Simulation summary

| Crystal | Space group | Method | Result | measured |
|---|---|---|---|---|
| NaCu2VSe4 | No. 1 | r²SCAN+rVV10 | ΔHf -0.70 eV/atom | - |
| hexagonal Co2Ge | - | r2SCAN | net magnetization 0.00 μB per atom | - |
| BiGaTeO6 | No. 149 | HSE06 | calculated VBM–CBM gap 3.67 eV | band gap 3.49 eV (298 K, UV-vis diffuse reflectance) |
| LiBH4 | Fdd2 | HSE06 | ΔHf -0.33 eV/atom | LiBH4 (Pnma): formation enthalpy -194 kJ/mol |
| NaW2O6 | No. 123 | r²SCAN+U | maximum magnetic moment on an individual atom 0.17 Bohr magnetons; magnetic polarization J 0.00 T; Fermi-level spin polarization magnitude 0.0 %; energy of the lowest non-ferromagnetic order relative to the ferromagnetic state -6 meV per magnetic atom | - |
| cubic K2TeBr6 | - | HSE06 | calculated VBM–CBM gap 2.37 eV | K2TeBr6 (P21/c): optical gap 2.17 eV (optical) |
| AgPb2ReO6 | No. 2 | r2SCAN | ρ_calc 7.43 g/cm^3; energy above the convex hull of competing phases 6 meV/atom; energy of cohesion 4.67 eV/atom | - |
| FeNiAl2Si | No. 156 | r2SCAN | ρ_calc 4.99 g/cm^3; energy above the convex hull of competing phases 86 meV/atom; energy of cohesion 4.61 eV/atom; total DOS at the Fermi energy 0.29 per eV per atom | - |